Computed values

At the DFT-r2SCAN level, Cd2Zn3O5 (space group R3m) shows a formation energy of -1.40 eV per atom.
According to BEEF-vdW, LaNaOS (space group P4/nmm) has a formation energy of -2.40 eV per atom.
According to r2SCAN+D3(BJ), CuIn2AsSe2 (space group I-4m2) (remark: doubtful: it includes the strain energy of another functional's geometry) has a formation energy of -0.47 eV per atom.
According to vdW-DF-C09, iridium(III) fluoride (IrF3) (space group R-3c) has a formation energy of -1.37 eV per atom. In experiments on it, the formation enthalpy is -1013 kJ/mol for Ir2F6 (0 K).
According to r2SCAN+SOC, Cu3Ir4Sn2 (space group P-3m1) has a formation energy of 0.07 eV per atom.
At the DFT-r2SCAN level, ordered LiSn0.5Ge0.5SeS (space group Fmm2) shows a formation energy of -0.82 eV per atom.
At the DFT-PBEsol level, Ba2SrS3 (space group P-3m1) shows a formation energy of -2.17 eV per atom.
According to PET-MAD-S 1.6 (machine-learned potential), ordered In0.5Ga0.25Al0.25Se (space group C2) has a formation energy of -0.63 eV per atom.
At the PET-OMat-S (machine-learned potential) level, BaSrBiI (space group R3m) shows a formation energy of -1.31 eV per atom.
At the SCAN+rVV10 level, Sr4ZnAl (space group P4/mmm) shows a formation energy of -0.12 eV per atom.
According to DFT-PBEsol, PbPO2Br (space group I4mm) has a formation energy of -0.99 eV per atom.
At the DFT-HSE06 level, Be5Ti (space group P6/mmm) shows a formation energy of -0.21 eV per atom.
At the DFT-r2SCAN level, ordered Hg0.6Zn0.4Se (space group R3m) shows a formation energy of -0.46 eV per atom.
According to DFT-HSE06, Mg2PtAg (space group P4/mmm) (remark: doubtful: it includes the strain energy of another functional's geometry) has a formation energy of -0.58 eV per atom.
According to SevenNet-0 (machine-learned potential), SrO4 (space group C2/c) (remark: doubtful: it relaxed to a cell whose proportions differ from the given one's by over 8%) has a formation energy of -1.11 eV per atom.
At the MACE-MPA-0 (machine-learned potential) level, Ba2ZrSnO6 (space group Fm-3m) shows a formation energy of -2.88 eV per atom.
According to SevenNet-l3i5 (machine-learned potential), Sr3BAsO3 (space group P63/mmc) has a formation energy of -2.36 eV per atom.
At the DFT-HSE06 level, M-yttrium orthotantalate (space group C2/c) shows a formation energy of -3.40 eV per atom. In experiments on it, the formation enthalpy is -2067 kJ/mol (powder, 298 K, oxide melt solution calorimetry).
According to DFT-PBEsol, TiNi2In (space group Fm-3m) has a formation energy of -0.39 eV per atom. Experiment gives TiNi2In (Fm-3m) a formation enthalpy of -114 kJ/mol (298 K, direct reaction calorimetry).
According to TM, stannite-type AZTS has a formation energy of -0.35 eV per atom.
According to DFT (LDA), ordered In0.75Ga0.25P (space group P3m1) has a formation energy of -0.24 eV per atom.
At the DFT (LDA) level, γ-magnesium orthogermanate (remark: doubtful: it includes the strain energy of another functional's geometry) shows a formation energy of -2.74 eV per atom.
At the DFT-PBEsol level, BaMgAsCl (space group P4/nmm) shows a formation energy of -1.53 eV per atom.
According to DFT-PBEsol, Ca3S2Se (space group P-3m1) has a formation energy of -2.16 eV per atom.